At the HSE06 hybrid DFT level, LiAuS2 (space group C2/m) shows a volume of 19.4 Å³ per atom.

According to GGA-PBEsol, Sr2Ca2FePtO8 (space group Amm2) has a volume of 12.8 Å³ per atom.

According to r2SCAN meta-GGA, Hf4 Ni1 Pd3 Ti4 (space group Pm, #6) has a volume of 17.9 Å³ per atom.

When CeC2 (I4/mmm) is measured, the volume is 16.21 Å³/atom (diffraction). According to GGA-PBEsol, tetragonal CeC2 has a volume of 14.3 Å³ per atom.